Simulation summary

Within DFT (r2SCAN), a P<sub>S</sub> center (site 1 of 2) in ordered CdS<sub>0.6</sub>Se<sub>0.4</sub> (space group Immm, No. 71) (1 of 9 replaced) is found to have a substitution energy of 2.42 eV.

A Hf<sub>Ti</sub> center (site 1 of 2) in Ti<sub>2</sub>Si<sub>2</sub>MoC<sub>5</sub> (space group P3m1, No. 156) (1 of 8 replaced) was studied in WC (remark: doubtful: it includes the strain energy of another functional's geometry), where its substitution energy equals 0.03 eV.

Within DFT (PBEsol), Ba<sub>2</sub>Cd (space group I4/mmm, No. 139) is found to have a density of states within about 0.2 eV of the Fermi level of 1.027 states/eV per atom and a mean Fermi velocity of 4.107 10⁵ m/s.

Within HSE06+D3, WMo<sub>2</sub>S<sub>4</sub>Te<sub>2</sub> (space group Cm, No. 8) is found to have a calculated band gap of 1.34 eV.

A Si<sub>C</sub> center (site 3 of 3) in Y<sub>4</sub>C<sub>5</sub> (space group Pbam, No. 55) (1 of 20 replaced) was studied in SOGGA (remark: doubtful: it includes the strain energy of another functional's geometry), where its substitution energy equals 1.67 eV.

Sr<sub>2</sub>SnO<sub>4</sub> (distrontium stannate) (space group Cmce, No. 64) was studied in PBE0, where its calculated band gap equals 5.32 eV. Experimentally, it has an optical gap of 4.6 eV (roughly, at an unstated temperature, by optical absorption).

Within DFT (r2SCAN), the (100) face of Ti<sub>3</sub>Ge<sub>2</sub> (space group P4/mbm, No. 127) (d<sub>slab</sub> = 13.5 Å) is found to have a calculated band gap of 0.00 eV.

Within DFT (r2SCAN), the (100) face of MgTi<sub>2</sub>Pt<sub>2</sub> (space group P4/mbm, No. 127) (d<sub>slab</sub> = 11.3 Å) is found to have a surface energy of 2.26 J/m².

Within DFT (PBEsol), a Pb<sub>Bi</sub> center (site 1 of 2) in LiIrBi<sub>2</sub>O<sub>6</sub> (space group R3, No. 146) (1 of 8 replaced) is found to have a density of states within about 0.4 eV of the Fermi level of 0.452 states/eV per atom.

Within DFT (PBEsol), a neutral Si vacancy (site 4 of 8) in SnGe5Si8 (space group Cm) (42-atom cell) (remark: doubtful) is found to have a net spin moment of the cell of 0.333 μB and a largest spin moment on one atom of 0.040 μB.

Within hybrid DFT (HSE06), a Cl<sub>Fe</sub> center (4-fold site) in magnetite (triiron tetraoxide) (space group Fd-3m, No. 227) (1 of 12 replaced) is found to have a density of states within about 0.4 eV of the Fermi level of 0.134 states/eV per atom, a spin polarisation near the Fermi level of -100 %, a net spin moment of the cell of 53 μB and a largest spin moment on one atom of 4.128 μB.

A two-dimensional (2D) nanosheet of InRhBr<sub>6</sub> (space group C2, No. 5) (layer number N = 1) was studied in r²SCAN+rVV10, where its electron effective mass equals 3.01 electron masses.